First-principles data

Experimentally, FeB (Pnma) has an ordered moment of 1.1 μB (for Fe, 4 K, magnetisation). WC predicts that iron boride (FeB) (space group No. 62) has a density of states N(E) averaged over approximately EF ± 0.2 eV of 0.778 states/eV per atom, a spin polarization near the Fermi level of -77.31 % and a largest on-site spin moment of 1.174 μ_B.